Compound  Space group  System  Method  Remark  Formation energy per atom [eV per atom]  observed
H<sub>2</sub>TaNbS<sub>6</sub>  #146  -  SevenNet-0 (machine-learned potential)  doubtful: it includes the strain energy of another functional's geometry  -0.45  -
W2SnS6  P3m1  -  DFT-LDA  doubtful: it includes the strain energy of another functional's geometry  -0.65  -
Al<sub>6</sub>Se<sub>5</sub>S  #8  -  r²SCAN+D4  doubtful: it includes the strain energy of another functional's geometry  -0.86  -
ZnMnAs  P4/nmm  -  DFT (PBE)  doubtful: it includes the strain energy of another functional's geometry  0.05  -
Cs<sub>2</sub>GeSe<sub>3</sub>  #12  -  DFT (PBEsol)  -  -0.90  -
Ta3Nb5N8  Imm2  -  PET-OMAD-S (machine-learned potential)  -  -1.32  -
MoHfLiNaO<sub>6</sub>  #146  -  DFT (PBE)  doubtful: it includes the strain energy of another functional's geometry  -2.46  -
AlInAs<sub>2</sub> (aluminum indium arsenide)  #123  -  DFT (PBEsol)  -  0.06  -
ZrSiC<sub>2</sub>  #186  -  r2SCAN meta-GGA  doubtful: it includes the strain energy of another functional's geometry  -0.14  -
HgSO4  Pmn21  -  MACE-MPA-0 (machine-learned potential)  -  -1.19  formation enthalpy = -704.17 kJ/mol (298 K)
Cs<sub>4</sub>HgP<sub>2</sub> (cesium mercury phosphide)  #166  -  PET-OMAD-S (machine-learned potential)  -  -0.39  -
ZrSnS<sub>4</sub> (zirconium tin sulfide)  -  freestanding sheet  AM05  -  -0.92  -
AsGaSe<sub>2</sub>Te  #160  -  r²SCAN+D3(BJ)-ATM  -  -0.28  -
TaNb<sub>2</sub>C<sub>3</sub> (tantalum niobium carbide)  #12  C2/m order with 39% unlike pairs  SevenNet-0 (machine-learned potential)  -  -0.47  -
beta-silicon nitride  -  -  PBE+D3  -  -1.19  formation enthalpy = -828 kJ/mol (powder, 298.15 K, fluorine combustion calorimetry)
InAlO<sub>3</sub> (indium aluminum oxide)  #140  -  DFT (PBEsol)  doubtful: it includes the strain energy of another functional's geometry  -2.16  -
TaSbO5  I4mm  -  DFT-LDA  -  -2.07  -
LuScTa<sub>2</sub>Se<sub>8</sub> (lutetium scandium tantalum selenide)  #8  -  DFT (PBE)  -  -0.93  -
ScGaN<sub>2</sub> (scandium gallium nitride)  #12  -  PET-OMat-S (machine-learned potential)  -  -0.96  -
SiCO<sub>4</sub>  #5  -  DFT (PBE)  doubtful: it includes the strain energy of another functional's geometry  -1.83  -
SrGa<sub>2</sub>Al<sub>2</sub> intermetallic  #12  -  rVV10  doubtful: it includes the strain energy of another functional's geometry  -0.31  -
NbTiV2O8  Pm  -  WC  -  -2.77  -
Ge2Bi2Te5  Cm  -  AM05  doubtful: it includes the strain energy of another functional's geometry  -0.10  Ge2Bi2Te5 (P-3m1): formation enthalpy = -210 kJ/mol (powder, 298 K, EMF of concentration cells)
TlSbTi<sub>2</sub>O<sub>6</sub>  #38  -  DFT (PBE)  doubtful: it includes the strain energy of another functional's geometry  -2.11  -